{"formula": "TiRuO₄(010) slab", "sg": "Cmmm", "case": "13.2 Å thick film", "xc": "r²SCAN+rVV10", "density of states N(E) averaged over approximately E_F ± 0.2 eV [states/eV per atom]": 0.323, "DOS spin polarization near E_F [%]": -86.81, "largest atomic spin magnetic moment [μ_B]": 1.115}
{"formula": "Li2ClI", "sg": "R-3m", "case": "(11-20) surface, 4.0 Å film", "xc": "RPBE", "surface energy per unit area [J m⁻²]": 0.1}
{"formula": "Hf₃WAl₂C₂", "sg": "P3m1", "case": "P substituting for C (P_C) (next to 3 Hf and 3 W), 1 of 8 replaced", "xc": "PBEsol", "density of states N(E) averaged over approximately E_F ± 0.4 eV [states/eV per atom]": 0.342}
{"formula": "ZrSnS₂Se₂", "sg": "P2/m", "case": "freestanding sheet, layer count 1", "xc": "LDA", "E_vac − E_F [eV]": 6.3}
{"formula": "D023 ZrAl3", "sg": "I4/mmm", "experiment": "volume 17.34 Å³/atom (diffraction)", "xc": "PBEsol", "volume [Å³ per atom]": 17}
{"formula": "Cu3VSe3S", "sg": "R3m", "xc": "B3LYP", "remark": "doubtful: it includes the strain energy of another functional's geometry", "enthalpy of mixing ΔH_mix from the P-43m end members Cu₃VS₄ and Cu₃VSe₄ [meV atom⁻¹]": -1.233}
{"formula": "Zr₂SnSiO₈", "sg": "I-4m2", "xc": "PBEsol", "calculated band gap [eV]": 3.5}
{"formula": "TlBiCl4", "sg": "Cmmm", "case": "(010) surface, 5.1 Å film", "xc": "PBEsol", "mean nearest-neighbour distance [Å]": 2.769, "separation of the film's two opposite outermost atomic planes [Å]": 3.614, "closest atom–atom distance [Å]": 2.693}
{"formula": "TiSiO4", "sg": "Cmmm", "case": "(100) surface, 6.3 Å film", "xc": "HSEsol", "calculated E_g^dir [eV]": 5.096}
{"formula": "ordered W₀.₅Mo₀.₅Se₂", "sg": "P-6m2", "xc": "r²SCAN+D3(BJ)", "volume [Å³ per atom]": 20}
{"formula": "NiPt(10-10) slab", "sg": "R-3m", "case": "6.3 Å thick film", "xc": "MEAM (force field)", "surface energy per unit area [J m⁻²]": 1.8}
{"formula": "Zr₆CN₅(100) slab", "sg": "C2/m", "case": "9.8 Å thick film", "xc": "PBE", "remark": "doubtful: the k-mesh, or the interpolation on it, may be too coarse", "density of states N(E) averaged over approximately E_F ± 0.2 eV [states/eV per atom]": 0.377}
{"formula": "HfCd", "case": "(110) film, about 9 Å thick ({100} on the underlying cubic axes), with Li for the outermost Cd", "xc": "r2SCAN", "density of states N(E) averaged over approximately E_F ± 0.2 eV [states/eV per atom]": 0.943}
{"formula": "ordered Mg₀.₅Cd₀.₅Te(110) slab", "sg": "I-42d", "case": "9.1 Å thick film", "xc": "PBE0@PBE", "calculated E_g^dir [eV]": 3.423}
{"formula": "TiTa₃C₃", "sg": "R3m", "case": "Zr substituting for Ta (Zr_Ta) (site 1 of 3), 1 of 12 replaced", "xc": "LDA", "ΔE_sub [eV]": -0.3}
{"formula": "CsCl-type AuMg(110) slab", "case": "9.2 Å thick film", "xc": "LDA (VWN)", "remark": "doubtful: it includes the strain energy of another functional's geometry", "surface energy per unit area [J m⁻²]": 1.1}
{"formula": "Na₂MnCl₄(010) slab", "sg": "Pbam", "case": "18.1 Å thick film", "xc": "PBE", "net magnetization [μB/atom]": 0.7}
{"formula": "ordered In₀.₇₅Ga₀.₂₅As", "sg": "P3m1", "xc": "PET-OMAD-S+D3(BJ) (machine-learned potential)", "remark": "doubtful: the cell and its end members may not have kept one structure", "enthalpy of mixing ΔH_mix from the P63mc end members InAs and GaAs [meV atom⁻¹]": 20.65}
{"formula": "PdZrWS₆", "sg": "Cm", "case": "freestanding sheet, layer count 1", "xc": "PBE+D3(BJ)", "cleavage energy [J m⁻²]": 0.6}
{"formula": "Al₆Se₅S", "sg": "Cm", "case": "neutral Se interstitial (Seᵢ), calculated in a cell of 36 atoms", "xc": "PBE0", "calculated largest gap near E_F [eV]": 2.803, "calculated HOMO-LUMO energy gap ΔE_HL [eV]": 2.803}
{"formula": "Sc₂InN₃(10-10) slab", "sg": "P-3m1", "case": "14.0 Å thick film", "xc": "PBE", "ionisation energy [eV]": 3.4}
{"formula": "ZnSiN₂(11-20) slab", "sg": "P3m1", "case": "6.1 Å thick film", "xc": "PBEsol", "calculated E_g^dir [eV]": 1.319}
{"formula": "MgZnW₂O₈", "sg": "P2", "xc": "HSE06@PBE", "calculated largest gap near E_F [eV]": 4.922, "calculated HOMO-LUMO energy gap ΔE_HL [eV]": 4.922}
{"formula": "hexagonal Fe₂P", "experiment": "ordered moment 1.7 μB (single crystal, for Fe, 77 K, polarized neutron diffraction at liquid-nitrogen temperature)", "xc": "PBE", "density of states N(E) averaged over approximately E_F ± 0.4 eV [states/eV per atom]": 0.941, "DOS spin polarization near E_F [%]": -50.89, "largest atomic spin magnetic moment [μ_B]": 2.201}
{"formula": "ordered CdSe₀.₅Te₀.₅(11-20) slab", "sg": "R3m", "case": "8.9 Å thick film", "xc": "LDA", "surface energy per unit area [J m⁻²]": 0.3}
{"formula": "LaIr₃", "sg": "C2/m", "xc": "PBEsol", "density of states N(E) averaged over approximately E_F ± 0.4 eV [states/eV per atom]": 0.864}
{"formula": "AgCuF4", "sg": "P21/c", "case": "(001) surface, 10.6 Å film", "xc": "PET-MAD-S 1.6 (machine-learned potential)", "surface energy per unit area [J m⁻²]": 0.2}
{"formula": "MgSnN₂", "sg": "R3m", "case": "neutral N vacancy defect (Vac_N) (next to 3 Mg and 1 Sn), 28-atom cell, chemical potentials of the pure elements", "xc": "r2SCAN", "ΔE_f [eV]": 1.1}
{"formula": "triclinic RuP₄(010) slab", "case": "13.2 Å thick film", "xc": "PBE0@PBE", "ionisation energy [eV]": 6.0}
{"formula": "ordered GaAs₀.₅P₀.₅(010) slab", "sg": "Cm", "case": "11.7 Å thick film", "xc": "PBE+D3(BJ)", "remark": "doubtful: it includes the strain energy of another functional's geometry", "surface energy per unit area [J m⁻²]": 0.8}
{"formula": "ordered Hf₀.₁₂₅Ti₀.₈₇₅Si", "sg": "Pm", "case": "neutral interstitial H (Hᵢ), calculated in a cell of 32 atoms", "xc": "PBEsol", "density of states N(E) averaged over approximately E_F ± 0.4 eV [states/eV per atom]": 0.397}
{"formula": "TiPtCuAl3", "sg": "Amm2", "case": "(010) surface, 3.7 Å film", "xc": "r2SCAN", "E_vac − E_F [eV]": 4.0}